{"formula": "NaV2O5", "sg": "Pmmn", "xc": "PBE", "remark": "doubtful: it includes the strain energy of another functional's geometry", "energy of formation [eV per atom]": -2.3}
{"formula": "In₂Ga₂SSe₃", "case": "two-dimensional (2D) nanosheet, under an in-plane biaxial strain of +1.5%", "xc": "RPBE", "remark": "doubtful", "hole mass (harmonic mean over directions) [m_e]": 3.797}
{"formula": "1T-titanium(IV) selenide", "sg": "P-3m1", "xc": "r2SCAN+D3(BJ)", "density of states within about 0.2 eV of the Fermi level [states/eV per atom]": 0.226, "mean Fermi velocity [10⁵ m/s]": 3.226}
{"formula": "InGaN₂", "sg": "P-4m2", "case": "-1% equibiaxial strain in (001)", "xc": "SevenNet-0 (machine-learned potential)", "energy relative to the unstrained cell [meV/atom]": 1.549, "mean in-plane stress, positive in tension [GPa]": -1.768}
{"formula": "B₂NAs", "sg": "P3m1", "xc": "PBEsol", "shear modulus (Hill average) [GPa]": 113.4, "Young's modulus (Hill average) [GPa]": 284.5, "elastic constant C11 [GPa]": 321.2, "elastic constant C12 [GPa]": 145.6, "elastic constant C13 [GPa]": 59.80, "elastic constant C33 [GPa]": 584.6}
{"formula": "HfTiNb₂Si₈", "sg": "Imm2", "xc": "MACE-MPA-0 (machine-learned potential)", "remark": "without LO-TO splitting", "top optical phonon [cm⁻¹]": 412}
{"formula": "rhombohedral barium metatitanate", "xc": "LDA", "volume [Å³ per atom]": 12, "experiment": "volume = 12.84 Å³/atom (diffraction)"}
{"formula": "antimony sulfide bromide", "sg": "Pnma", "case": "(100) in-plane biaxial strain of +2.4%, no out-of-plane cell relaxation", "xc": "PBE0@PBE", "theoretical band gap [eV]": 2.9, "experiment": "unstrained SbSBr (Pnma): band gap = 2.2 eV (single crystal, photoconductivity spectrum)"}